Within GGA-PBE, CoNi3Be4 (space group P4/mmm) is found to have a density of 6.38 g/cm³, a cohesive energy of 4.73 eV/atom and a states at Fermi level of 0.23 per eV per atom. Within r2SCAN+U, BeMnSiO4 (space group Pc) is found to have a calculated least direct gap of 4.28 eV. Gd6Ag2Au (space group P-62m) was studied in r²SCAN, where its shear modulus equals 22 GPa and its Young's modulus equals 59 GPa. Within r2SCANh, Li7N2Cl (space group Cmmm) is found to have a calculated least direct gap of 3.08 eV, a density of 1.48 g/cm³ and an energy above competing phases of 22 meV/atom. Mn2B (dimanganese boride) (space group I4/mcm) was studied in GGA-PBE, where its largest atomic moment equals 0.82 μB, its magnetisation equals 0.00 T, its size of the spin polarisation at Fermi level equals 0.0 % and its lead of parallel spins over the best other order equals -10 meV per magnetic atom. Within r2SCAN+rVV10, Li2ZrF6 (lithium hexafluorozirconate) (space group P-31m) is found to have a net magnetic moment of 0.00 μB per atom. Within r2SCAN+rVV10, ordered MgSe0.2S0.8 (space group R-3m) is found to have a density of 3.03 g/cm³, an energy above competing phases of 8 meV/atom and a cohesive energy of 4.05 eV/atom. CuAu(CN)2 (space group Immm) was studied in r²SCAN, where its density equals 5.42 g/cm³, its energy above competing phases equals 322 meV/atom and its cohesive energy equals 5.06 eV/atom. Within r²SCAN, SrEuZr2O6 (space group Cmmm) is found to have a calculated band gap of 0.00 eV. Sc3Ni2In4 (space group P-6) was studied in r²SCAN, where its net magnetic moment equals 0.00 μB per atom. Within GGA-PBE, YRh2Pb (space group Fm-3m) is found to have a density of 10.87 g/cm³, an energy above competing phases of 31 meV/atom, a cohesive energy of 5.17 eV/atom and a states at Fermi level of 1.33 per eV per atom. EuMoO4Cl (space group P-1) was studied in r²SCAN, where its calculated band gap equals 0.34 eV. Within HSE06+D3, PbFCl-type calcium hydride bromide is found to have a calculated band gap of 4.98 eV. ZnBe2N2 (space group P-4m2) was studied in r2SCANh, where its volume equals 8.3 Å³ per atom. LiAuF4 (lithium tetrafluoroaurate) (space group C2/m) was studied in HSE06, where its volume equals 13.5 Å³ per atom. Experiment gives LiAuF4 (C2/c) a volume of 12.22 Å³/atom (diffraction). HgIBr (mercury(II) bromide iodide) (space group Cmc21) was studied in rev-vdW-DF2, where its volume equals 36.2 Å³ per atom.